compound & space group & system & functional & remark & ω$_{max}$(Γ) [cm-1] & measured \\
\hline
monoclinic Pt$_7$NiGe$_2$Si$_6$ & Pm & - & SevenNet-0 (machine-learned potential) & without LO-TO splitting & 378 & - \\
rhombohedral Hg$_2$SeTe & R3m & - & PBEsol & without LO-TO splitting & 160 & - \\
trigonal Cd$_2$AsCl & P3m1 & +1% uniaxial deformation along [0001] & PBEsol & without LO-TO splitting & 215 & - \\
half-Heusler NbRuSb & F-43m & - & rVV10 & without LO-TO splitting & 217 & - \\
tetragonal Th$_2$Ag & I4/mcm & - & SevenNet-0 (machine-learned potential) & without LO-TO splitting & 134 & - \\
monoclinic SiSn & C2/c & +0.5% biaxial strain parallel to (001) & PBE & without LO-TO splitting & 454 & - \\
hexagonal CsBa$_2$AsCl$_2$ & P$\bar{6}$m2 & - & MACE-MPA-0 (machine-learned potential) & without LO-TO splitting & 154 & - \\
alpha-NiS & - & sheared by +3.6% between the [11$\bar{2}$0] and [1$\bar{1}$00] axes & CHGNet 0.3.0 (machine-learned potential) & without LO-TO splitting & 187 & unstrained NiS (R3m): highest zone-centre phonon 370 cm⁻¹ (Raman) \\
FeSi-type RuSi & P213 & at 6 GPa & PET-OMat-S (machine-learned potential) & without LO-TO splitting & 440 & - \\
cubic SrTiO3 & Pm-3m & - & r2SCAN & without LO-TO splitting & 546 & highest zone-centre phonon 546.1 cm⁻¹ (cubic perovskite, single crystal, 300 K, FTIR reflectivity) \\
orthorhombic BiTaN$_2$Cl$_2$ & Cmmm & - & SevenNet-l3i5 (machine-learned potential) & without LO-TO splitting & 789 & - \\
hexagonal AlB$_2$ & P6/mmm & +1.5% biaxial strain parallel to (10$\bar{1}$0) & WC & without LO-TO splitting & 995 & unstrained AlB2 (hexagonal AlB2-type, P6/mmm): highest zone-centre phonon 980 cm⁻¹ (Raman scattering) \\
CuPt-ordered InGaSb$_2$ & R3m & under an applied pressure of 4 GPa & PET-OMAD-S+D3(BJ) (machine-learned potential) & without LO-TO splitting & 232 & - \\
Ba2GaSbO6 & P4/mmm & - & PBEsol & without LO-TO splitting & 648 & - \\
WCoNi2Si8 & P4mm & - & PET-OMat-S (machine-learned potential) & without LO-TO splitting & 398 & - \\
cubic Ag$_4$I$_3$Cl & Pm$\bar{3}$m & - & LDA & without LO-TO splitting & 135 & - \\
L12 NbRu$_3$ & Pm$\bar{3}$m & -0.8% biaxial strain parallel to (001) & r2SCAN & without LO-TO splitting & 207 & - \\
1T-TiS$_2$ & - & +2% biaxial strain parallel to (0001), zero out-of-plane strain & GFN1-xTB (tight binding) & doubtful: it relaxed to a cell whose proportions differ from the given one's by over 8%; without LO-TO splitting & 302 & - \\
gamma-CuBr & F$\bar{4}$3m & - & PET-MAD-S 1.6 (machine-learned potential) & without LO-TO splitting & 137 & highest zone-centre phonon 138 cm⁻¹ (single crystal, 80 K, Raman) \\
MoReS$_4$ & - & 2D slab, ε$_{biax}$ = +1.6% in plane & r2SCAN & without LO-TO splitting & 428 & - \\
NaMgAs & P4/nmm & +2.4% biaxial strain in the (001) plane & PBE & without LO-TO splitting & 291 & - \\
tetragonal RbNbO$_3$ & P4mm & - & PET-MAD-S 1.6 (machine-learned potential) & without LO-TO splitting & 831 & - \\
anatase TiO2 & I41/amd & - & r2SCAN & without LO-TO splitting & 631 & highest zone-centre phonon 639 cm⁻¹ (anatase, powder, Raman) \\
hexagonal SnSe & P6$_3$/mmc & - & LDA & without LO-TO splitting & 156 & - \\
triclinic Sb$_4$SeTe$_5$ & P1 & - & PET-OMat-S+D3(BJ) (machine-learned potential) & without LO-TO splitting & 164 & - \\
cubic MoRu$_2$Al & Fm$\bar{3}$m & under an applied pressure of 6 GPa & PET-OMat-S (machine-learned potential) & without LO-TO splitting & 315 & - \\
orthorhombic TiSi & Cmmm & - & r2SCAN & without LO-TO splitting & 366 & - \\
cubic CaSrSn$_2$O$_6$ & Fm$\bar{3}$m & - & MACE-MPA-0+D3(BJ) (machine-learned potential) & without LO-TO splitting & 827 & - \\
rhombohedral YSc$_3$GaN$_5$ & R3m & at the lattice parameters of YSc$_3$InN$_5$ & PET-OMat-S (machine-learned potential) & without LO-TO splitting & 595 & - \\
TiMo2 & P-3m1 & - & PBE & without LO-TO splitting & 248 & - \\
A7 Sb & - & under an applied pressure of 6 GPa & MACE-MPA-0 (machine-learned potential) & doubtful; without LO-TO splitting & 56 & Sb (rhombohedral beta-antimony, R-3m) at ambient pressure: highest zone-centre phonon 150.1 cm⁻¹ (Raman microscopy) \\
GaN & P63/mmc & - & r2SCAN+D4 & without LO-TO splitting & 675 & GaN (F-43m): highest zone-centre phonon 552 cm⁻¹ \\